Calculated properties

r2SCAN, with a whole hole predicts that tetragonal Ti₄Cr₂AlSn (P4̄m2, no. 115) (element: Al, hole: whole) has an Al K-edge XANES first-peak cross section (full core hole) of 0.283 Mb. r2SCAN predicts that orthorhombic Ba₃MgTe₄ (Pnma, no. 62) has a calculated band-gap energy of 1.70 eV. the RPA on two polymorphs predicts that antifluorite dipotassium oxide has a random phase approximation correction to the energy above the starting structure of 0.0 meV per atom, a RPA energy relative to the starting structure of 0.0 meV per atom and a reduction in the energy above the starting structure due to the RPA correction of 0.0 meV per atom. r2SCAN predicts that cubic beryllium oxide(3 3 1) (Fm3̄m, no. 225) (remark: may be polar) has a γ_surf of 2.06 J/m^2. r2SCAN gives orthorhombic Na₇VO₆(0 1 0) (Pna2₁, no. 33) a γ_surf of 0.44 J/m^2. r2SCAN+U+rVV10 predicts that orthorhombic NiZrSnO₆ (Pca2₁, no. 29) has a heat of formation of -2.07 eV/atom. r2SCAN predicts that hexagonal GaCr₂VN₂ (P6̄m2, no. 187) has a net magnetic moment μ of 0.00 Bohr magnetons per atom. r2SCAN+rVV10 gives tetragonal zinc telluride (P4₂/mnm, no. 136) a net magnetic moment μ of 0.00 Bohr magnetons per atom. r2SCAN+rVV10 predicts that orthorhombic Na₂PdTe₂ (Cmc2₁, no. 36) has an atomic volume of 26.8 A^3/atom. r2SCAN+rVV10 gives orthorhombic MnPt₂AsF₃ (Imma, no. 74) a maximum local magnetic moment of 3.41 Bohr magnetons, a J_s of 0.00 T and an abs((N_↑ − N_↓)/(N_↑ + N_↓)) at E_F of 0.00 %. r2SCAN gives monoclinic ZnRu₂O₅ (Cc, no. 9) a maximum local magnetic moment of 0.96 Bohr magnetons and a J_s of 0.00 T. r2SCAN gives hexagonal Zr₆Ta₂NbC₂N₇ (P6₃mc, no. 186) an atomic volume of 11.7 A^3/atom. HSE06 gives trigonal SiB₂CS₂ (P3m1, no. 156) a calculated band-gap energy of 1.92 eV. r2SCAN gives monoclinic Sr₂O(O₃) (Cm, no. 8) an atomic volume of 15.8 A^3/atom. Experimentally, Sr2O(O3) (I4/mmm) has a volume of 13.76 Å³/atom (diffraction). HSE06, with r2SCAN's spin-orbit correction predicts that monoclinic K₃LaBi₂Se₆ (C2/m, no. 12) (light: 520, lifetime: 1, gap: HSE06, bands: semilocal) has a calculated absorber band gap in the cell of 2.07 eV. HSE06 gives tetragonal Na₄Li₂Co₂O₅ (P4₂/mnm, no. 136) a net magnetic moment μ of 0.00 Bohr magnetons per atom.